According to MACE-MPA-0+D3(BJ) (machine-learned potential), tetragonal AgAl₂NaS₄ (space group I4̄) has a formation enthalpy of -1.1 eV/atom.

According to SevenNet-0 (machine-learned potential), tetragonal Au₂CoSc₃ (space group P4/mmm) has a volume per atom of 18 Å³/atom.

According to vdW-DF-cx, cubic ordered Y₃Al₀.₅Ga₀.₅N (space group Fm3̄m) has an electronic density of states near the Fermi level (within about 0.4 eV) of 0.377 states/eV per atom and a max. Γ phonon freq. (computed cell) of 444.4 cm⁻¹.

According to DD-r²SCANH+SOC, monoclinic I₄In₂Sr (space group C2/m) (at 1 gigapascals) has a computed Eg (direct) of 3.507 eV.

According to PBEsol, cubic Cu₄ZnZr (space group F4̄3m) (using the ZrAuCu₄ cell parameters) (remark: without LO-TO splitting) has a top zone-centre optical mode of 341 cm⁻¹.

According to PBEsol, tetragonal ordered MgIn₀.₇₅Ga₀.₂₅ (space group P4/mmm) has a volume per atom of 22 Å³/atom.

According to r²SCAN+D3(BJ), orthorhombic HgO (remark: without LO-TO splitting) has a top zone-centre optical mode of 592 cm⁻¹.

According to PBEsol, tetragonal Al₃Rh₄Ti (space group I4/mmm) has a lowest zone-centre optic mode frequency (negative when imaginary) of 137.4 cm⁻¹.

According to r²SCAN, SrPt2Cu3 (space group P6/mmm) has a volume per atom of 17 Å³/atom.

According to HISS, hexagonal Ni₃Si₂Zr (space group P6/mmm) (remark: doubtful) has a lowest zone-centre optic mode frequency (negative when imaginary) of 117.4 cm⁻¹.

According to DD-r²SCANH, rhombohedral CMgN₂ (space group R3̄m) (uniaxial strain ε = +0.5% along [0001]) has a computed energy gap of 6.5 eV.

According to PBEsol, K4Sr4AsPBi2 (space group I4mm) (remark: doubtful) has a direction-averaged optical dielectric constant of 6.704 and a direction-averaged n(0) of 2.589.

When Zn2GeO4 (hexagonal, R-3) is measured, the density is 4.82 g/cm³. According to r²SCAN, Zn2GeO4 (space group I-42m) has a ρ of 4.821 g cm⁻³, a ⟨dNN⟩ of 1.822 Å, a lattice constant a of 4.751 Å, a unit-cell parameter c of 8.162 Å and an average distance from the Ge site to its 4 nearest neighbors of 1.760 Å.

According to B1WC, tetragonal Al₄Sb₅Sc (space group I4̄) has a computed Eg (direct) of 2.209 eV.

According to MS-B86bl, tetragonal Cd₂CuO₄Zn (space group P4̄2m) (remark: doubtful: the cell and its end members may not have kept one structure) has an excess enthalpy over a mechanical mixture of P4̄3m Cd₃ZnO₄ and P4̄3m Cu₃ZnO₄ of 9.663 meV atom⁻¹.

At the r²SCAN level, LiCdBO3 (space group P-1) shows a lowest zone-centre optic mode frequency (negative when imaginary) of 72.11 cm⁻¹, a direction-averaged optical dielectric constant of 3.118 and a direction-averaged n(0) of 1.766.

At the GAM level, LaHfNi2 (space group Amm2) shows a formation enthalpy of -0.1 eV/atom.

According to r²SCAN+SOC, rhombohedral Ca₂CuPt₃ (space group R3̄m) has a computed energy gap of 0.0 eV.

According to HSE06, monoclinic ordered Cd₀.₂₅Zn₀.₇₅Se₀.₅Te₀.₅ (space group Cm) has a computed Eg (direct) of 1.512 eV.

At the PBEsol level, B2NP (space group I-42d) shows a direction-averaged n(0) of 2.804 and a Δn (ne − no) of -0.007.

According to HSE06, tetragonal Ni₅PTe₂ (space group I4/mmm) (remark: doubtful: it includes the strain energy of another functional's geometry) has a formation enthalpy of -0.3 eV/atom.

At the vdW-DF2 level, tetragonal AlCuSc₂ (space group P4/mmm) shows an electronic density of states near the Fermi level (within about 0.2 eV) of 0.748 states/eV per atom and an average electron speed at the Fermi level of 2.913 10⁵ m/s.

In the lab, BN (hexagonal (h-BN), P63/mmc) shows a smallest direct gap of 6.45 eV (film, doped, 300 K, photocurrent excitation spectroscopy). At the RS-DDH level, h-BN (uniaxial strain ε = +1.5% along [11̄00]) shows a computed Eg (direct) of 6.725 eV.

According to HSE06, orthorhombic IrRuW₂ (space group Cmmm) has an electronic density of states near the Fermi level (within about 0.2 eV) of 0.588 states/eV per atom.

According to PET-OMat-S (machine-learned potential), AuInSe2 (space group R-3m) has a lowest zone-centre optic mode frequency (negative when imaginary) of 50.91 cm⁻¹.

At the HSE06 level, tetragonal ordered Mg₀.₂Hg₀.₈S₀.₂Te₀.₈ (space group I4̄m2) (biaxially strained by -0.75% in the (001) plane) shows a computed Eg (direct) of 0.484 eV, an energy relative to the unstrained structure of 0.505 meV atom⁻¹ and a mean in-plane stress (negative in compression) of -0.329 GPa.

At the PBEsol level, tetragonal Ge₂HfO₈Si (space group I4̄m2) (remark: doubtful) shows a directionally averaged lattice thermal conductivity κL at 300 K of 1.930 W/(m K), a κph(300 K) perpendicular to the c axis of 1.827 W/(m K) and an orientation-averaged phonon thermal conductivity at 300 K for isotopically pure material of 1.932 W/(m K).

At the rSCAN level, monoclinic Cl₄Cs₂InNa (space group P2/m) shows a hole effective mass mh* harmonically averaged over directions of 1.310 m0.

At the PET-OMat-S (machine-learned potential) level, monoclinic C₄Ca₃Co (space group C2/m) (biaxially strained by -1% in the (100) plane) (remark: doubtful: it relaxed to a cell whose proportions differ from the given one's by over 8%) shows an energy relative to the unstrained structure of 0.739 meV atom⁻¹ and a mean in-plane stress (negative in compression) of -0.821 GPa.

According to r²SCAN, trigonal ordered In₀.₅Al₀.₅P₀.₅As₀.₅ (space group P3m1) (uniaxial strain ε = -4.5% along [11̄00]) has an average lateral strain of 1.195 %.

At the LDA level, tetragonal InNSr (space group P4/nmm) shows a volume per atom of 20 Å³/atom.

According to MACE-MPA-0 (machine-learned potential), Ga2BiSbO8 (space group Immm) has a volume per atom of 12 Å³/atom.